Calculated properties

1. Hf5Al2C3 in R-3m: r²SCAN magnetic moment 0.00 μB per atom
2. orthorhombic HfIn in Cmcm, no. 63: GGA-PBEsol density 11.37 g/cm³, energy above competing phases 62 meV/atom, states at Fermi level 0.63 per eV per atom
3. cubic ThV53 in Pm-3m, no. 221: GGA-PBEsol volume 13.2 Å³ per atom
4. orthorhombic Ca2N8Si5 in Pmn21, no. 31: an estimate of Ce³⁺'s light (r²SCAN+U ΔSCF and a learned potential's force constants, scaled to measurement) estimated energy of Ce³⁺'s 5d-4f emission 2.46 eV
5. monoclinic B8CdCo8Mg in P2/c, no. 13: r²SCAN magnetic moment 0.00 μB per atom
6. rhombohedral Mg4Se3Te in R3m, no. 160: r²SCAN+rVV10 density 3.45 g/cm³, energy above competing phases 37 meV/atom, cohesive energy 3.56 eV/atom
7. cubic Hf3NRe3 in Fd-3m, no. 227: r²SCAN density 16.47 g/cm³, energy above competing phases -1 meV/atom, cohesive energy 7.50 eV/atom, states at Fermi level 0.40 per eV per atom
8. ZrTiC2 in R-3m: a learned potential, on slabs that it relaxed and DFT didn't mean surface energy of the equilibrium shape, from slabs that a learned potential relaxed and DFT didn't 2.02 J/m², share of the equilibrium shape on its main form of face, from slabs that a learned potential relaxed and DFT didn't 100 %, flatness of the equilibrium shape, from slabs that a learned potential relaxed and DFT didn't 1.01, elongation of the equilibrium shape, from slabs that a learned potential relaxed and DFT didn't 1, sphericity of the equilibrium shape, from slabs that a learned potential relaxed and DFT didn't 0.81
9. tetragonal As2KRu4Ta3W2 in P4/mmm, no. 123: r²SCAN+rVV10 magnetic moment 0.00 μB per atom
10. Zr3Co4Si4 in I4/mmm: LDA formation energy -0.92 eV per atom
11. cubic Co16Sc6Si7 in Fm-3m, no. 225: r²SCAN largest atomic moment 1.23 μB, magnetisation 0.00 T, size of the spin polarisation at Fermi level 0.00 %, lead of parallel spins over the best other order -17 meV per magnetic atom
12. Na6Ca(SO4)4 in P21/c: r²SCAN+rVV10 magnetic moment 0.00 μB per atom
13. Ni4GaGe3 in Pm, interstitial C: GGA-PBEsol binding energy of one added C atom -2.80 eV, volume that one added C atom takes up 9.4 Å³, change of the cell's net moment with one C atom added 0.00 μB
14. monoclinic Mg2O3Zn in C2/m, no. 12: HSE computed band gap 5.01 eV
15. cadmium tin phosphide chalcopyrite: an optimally tuned hybrid with spin-orbit coupling computed band gap 1.14 eV; vs observed: band gap 1.17 eV
16. monoclinic As4Be2SiSn in C2, no. 5: r²SCAN+rVV10 formation energy -0.27 eV per atom